crystal	space group	method	calculated largest energy gap near the Fermi level [eV]	calculated HOMO-LUMO energy gap ΔEHL [eV]	observed
AlGaO3 (aluminum gallium oxide)	#161	r2SCAN+D3(BJ)	4.327	4.327	AlGaO3 (alloy, R-3c): band gap 6.45 eV (film, XPS energy-loss onset)